DFT results

BaMg2Ge2 in I4/mmm
functional: PBE
V/N: 25.2 Å3/atom
experimental value: volume = 24.71 Å³/atom (diffraction)

Fe2TiO5 in Cmcm, compare: mixture
functional: RPBE
bandgap computed using the RPBE functional: 0.84 eV
experimental value: band gap = 2.18 eV